Calculated properties

mercuric telluride (P3221), at 0.5 GPa by DFT (r2SCAN) (remark: without LO-TO splitting) → top zone-centre optical mode 173 cm⁻¹; vs observed: HgTe (zinc blende, F-43m): highest zone-centre phonon = 116 cm⁻¹ (film, 1.5 K, resonant Raman scattering)
2H-WSSe, +3.6% shear strain between [0001] and [11-20] by PBE+D3(BJ) (remark: without LO-TO splitting) → top zone-centre optical mode 417 cm⁻¹; vs observed: WSSe (Janus 2H-type monolayer, P3m1): highest zone-centre phonon = 423 cm⁻¹ (monolayer, 10 K, Raman)